DFT results

UCr2 (Fd-3m) | PBEsol | density 13.24 g cm⁻³ | mean distance to the closest neighbouring atom 2.618 Å | cell parameter a 7.001 Å | average Cr-site bond length (6 nearest neighbors) 2.475 Å
chalcopyrite ZnGeAs2 (I-42d) | r2SCAN | V/N 22.5 Å³ per atom; vs experimental value: volume 22.40 Å³/atom (diffraction)